Calculations on Cs3Na2VF9 in C2/m with HSE06 yield a calculated electronic band gap of 3.4 eV.
In experiments on DyNiSb (F-43m), the band gap is 0.13 eV (quoted experiment). With r2SCAN, we obtain for DyNiSb in F-43m (remark: 4f levels left out) a calculated electronic band gap of 0.4 eV.
Experimentally, CdZn3Se4 (alloy, F-43m) has a band gap of 2.46 eV (film, 15 K, photoluminescence). With HSE06, we obtain for CdZn3Se4 in P-43m a calculated electronic band gap of 2.1 eV.
Calculations on HfCrGa2 in Pnma with HSE06 yield a calculated electronic band gap of 0.0 eV.
Calculations on RaBe3O4 in P-62c with r2SCAN yield a calculated electronic band gap of 4.2 eV.
Calculations on Cs2PbBr3F in Immm with r2SCAN+rVV10 yield a calculated electronic band gap of 2.8 eV.
With HSE06, we obtain for P4O7Se in P-1 a calculated electronic band gap of 4.6 eV.
Calculations on Zr2AuZn in Amm2 with r2SCAN yield a calculated electronic band gap of 0.0 eV.
Calculations on Rb2HfMoN4 in I-4 with HSE06 yield a calculated electronic band gap of 2.9 eV.
Calculations on MgV2Te2O10 in P-1 with HSE06 yield a calculated electronic band gap of 3.2 eV.
With HSE06, we obtain for Rb3LiCo2Br8 in P-3m1 a calculated electronic band gap of 4.1 eV.
With r2SCAN, we obtain for Li3Sc3HfS8 in R-3m a calculated electronic band gap of 1.7 eV.
With HSE06, we obtain for Cs3LaU2O9 in P-3m1 a calculated electronic band gap of 3.6 eV.
With HSE06, we obtain for NaScGe2O6 pyroxene a calculated electronic band gap of 5.6 eV.
Calculations on Na2WS4 in I-42m with HSE06 yield a calculated electronic band gap of 2.0 eV.
With HSE06, we obtain for Cs2Hf(BO3)2 in R-3m a calculated electronic band gap of 5.7 eV.
Calculations on C8H6N4O8 in P21/c with HSE06 yield a calculated electronic band gap of 4.8 eV.
With HSE06, we obtain for CeTh2O6 in P-3m1 a calculated electronic band gap of 3.5 eV.
With HSE06, we obtain for Rb3CaPu2S6 in C2/m a calculated electronic band gap of 0.3 eV.
With r2SCAN+rVV10, we obtain for Cs2RbNpBr6 in P21/c a calculated electronic band gap of 1.9 eV.
Calculations on Sr2RhGa in R3m with r2SCAN+rVV10 yield a calculated electronic band gap of 0.0 eV.
With HSE06, we obtain for Cs2TlCoF6 in Immm a calculated electronic band gap of 2.6 eV.
Calculations on NiZnGe in F-43m with HSE06 yield a calculated electronic band gap of 0.0 eV.
With HSE06, we obtain for La2FeInO6 in P21/c a calculated electronic band gap of 3.5 eV.
With HSE06, we obtain for PdZrF6 in P-31c a calculated electronic band gap of 4.4 eV.
Calculations on RbSr2USe5 in Immm with HSE06 yield a calculated electronic band gap of 1.5 eV.
Calculations on Rb2KNaBr4 in P2/m with HSE06 yield a calculated electronic band gap of 5.4 eV.
With r2SCAN, we obtain for La2Pd3Sn4Ge in P-4m2 a calculated electronic band gap of 0.0 eV.
Calculations on Li3Mo(PO4)2 in C2/m with HSE06 yield a calculated electronic band gap of 4.0 eV.
With HSE06, we obtain for SrZnSbI in R-3m a calculated electronic band gap of 0.6 eV.
With HSE06, we obtain for Sr2Ir4Sn3Ge in P-4m2 a calculated electronic band gap of 0.0 eV.
With HSE06, we obtain for ZnAs4 in P21/c a calculated electronic band gap of 0.0 eV.